HfCoSi in Pnma (+2% isotropic strain within the (010) plane) was studied in MACE-MPA-0 (machine-learned potential), where its volume equals 14.8 Å³/atom.
Ba2CaNbO6 in C2/m was studied in DFT (PBEsol), where its volume equals 15.0 Å³/atom.
Within LAK, CsRbSnI6 in P4/nmm is found to have a volume of 45.6 Å³/atom.
Ge2AlTaO6 in R3 was studied in HSE06 hybrid DFT, where its calculated energy gap equals 3.16 eV.
MoPt4 in I4/m (+1.2% isotropic strain within the (001) plane) was studied in PET-MAD-S 1.6 (machine-learned potential), where its E(ε) − E(0) equals 4.078 meV/atom and its average in-plane stress (tensile positive) equals 3.552 GPa.
Ca2RuPtO6 in C2/m was studied in r2SCAN meta-GGA, where its ρ equals 6.900 g/cm^3, its average nearest-neighbor distance equals 2.074 Å, its a-axis lattice constant equals 9.913 Å, its lattice constant b equals 3.121 Å, its lattice parameter c equals 7.348 Å and its lattice angle β of the conventional cell equals 90.11 degrees.
CoNi4Al5 in P3m1 (-3.6% biaxial (0001) strain at constant perpendicular cell length) was studied in HSE06 hybrid DFT, where its density of states N(E) averaged over approximately EF ± 0.2 eV equals 0.311 states/eV per atom, its spin polarization ratio near the Fermi energy equals -15.91 % and its maximum local spin moment equals 1.755 μ_B.
CaIrAu in Imma was studied in r²SCAN+rVV10, where its volume equals 19.0 Å³/atom.
Cu2TlIn5P4S4 in I-42m was studied in MACE-MPA-0 (machine-learned potential), where its softest optical mode frequency at q = 0 (negative if unstable) equals 45.46 cm⁻¹.
Within PBEsol+D3(BJ), CdH2 in P42/mnm is found to have a volume of 10.9 Å³/atom.
Within DFT (PBEsol), pyrite-type GeN2 in Pa-3 (-3% uniaxial strain along [111]) is found to have a threshold energy for strong absorption (10 per micrometer) of 3.657 eV, a reflectivity R(λ = 589 nm) of 22.62 %, a refractive index at 589 nm of 2.814, an Im(ñ) at 589 nm of 0.000, a refractive index at 193 nm of 2.834 and an Im(ñ) at 193 nm of 1.919.
CuIn6Sb2 in P-62c was studied in PET-OMAD-S (machine-learned potential), where its frequency of the highest optical mode at Γ in the computed cell equals 166.3 cm⁻¹ and its energy relative to the P-62m ordering with 50% unlike pairs equals 41.92 meV/atom.
Within MACE-MPA-0 (machine-learned potential), ordered Mg0.25Cd0.25Hg0.5Te in I-4m2 is found to have a modulus of rigidity (Hill average) of 13.03 GPa, a Young's modulus (Voigt–Reuss–Hill average) of 34.66 GPa, a single-crystal elastic constant C11 of 72.04 GPa, a single-crystal elastic constant C12 of 29.23 GPa, a single-crystal elastic constant C13 of 22.01 GPa and a single-crystal elastic constant C33 of 36.84 GPa.
Within BLYP, Ni2B (dinickel boride) in I4/mcm is found to have a density of states N(E) averaged over approximately EF ± 0.2 eV of 0.605 states/eV per atom.
Within GFN1-xTB (tight binding), B7N3P3As in Imm2 (at a pressure of 4 GPa) is found to have a volume of 9.2 Å³/atom.
Within SevenNet-l3i5 (machine-learned potential), monoclinic Nb6C5 is found to have a modulus of rigidity (Hill average) of 124.8 GPa, a Young's modulus (Voigt–Reuss–Hill average) of 317.7 GPa, a ν (Hill average) of 0.273, a vL (polycrystal) of 7.298 km/s, an isotropic aggregate VS of 4.079 km/s and a Debye temperature ΘD from the average sound velocity of 583.6 K.
Within PET-OMat-S (machine-learned potential), Ni3Fe in P6_3/mmc is found to have a formation energy per atom of -0.08 eV atom⁻¹.
Within GLLB-SC, CBr3F (tribromofluoromethane) in Pnma (at a pressure of 4.5 GPa) is found to have a direction-averaged hole mass mh (harmonic mean) of 1.765 m_0.
In the lab, unstrained WO3 (P21/c) shows an electron mass of 0.9 m_e (298 K, approximate value). WO3 (tungsten trioxide) in P-42_1m (shear strain of +4.5% between the [110] and [001] directions) was studied in DFT (PBEsol), where its CBM effective mass equals 0.33 m_0.
ordered In0.875Ga0.125Te0.375Se0.625 in P3m1 (at a pressure of 1.5 GPa) was studied in HSE06+D3, where its a-axis lattice constant equals 4.052 Å, its lattice parameter c equals 33.56 Å, its ρ equals 5.744 g/cm^3, its average nearest-neighbor distance equals 2.672 Å, its shortest Ga–neighbor distance in the first coordination shell equals 2.550 Å and its maximum first-shell bond length around gallium equals 2.611 Å.
Within r²SCAN+D3(BJ), Nb3Te2 in I4/mmm (+1.5% uniaxial deformation along [110]) is found to have a volume of 22.4 Å³/atom.
Within r2SCAN meta-GGA, BaBF5 in Pmn2_1 is found to have a CBM effective mass of 0.58 m_0.
When unstrained Y2Al3Si2 (C2/m) is measured, the volume is 19.11 Å³/atom (293 K, diffraction). Y2Al3Si2 in C2/m (-1.2% biaxial strain in the (100) plane) was studied in MACE-MPA-0 (machine-learned potential), where its volume equals 18.7 Å³/atom.
Within LAK, Hf2Co2Zn in Immm is found to have a calculated energy gap of 0.00 eV.